Calculated properties

[DFT (r2SCAN)] Sr2Mg2Au2Si3Ge in C2: V/N = 21 Å³ per atom
[DFT (r2SCAN)] Cs2SiP2 in Ibam: V/N = 33 Å³ per atom [lab value: volume 32.66 Å³/atom (diffraction)]
[DFT (r2SCAN)] WRuCu2 in I-4m2: V/N = 13 Å³ per atom
[hybrid DFT (HSE06)] Na6H4IBr in C2/m: V/N = 20 Å³ per atom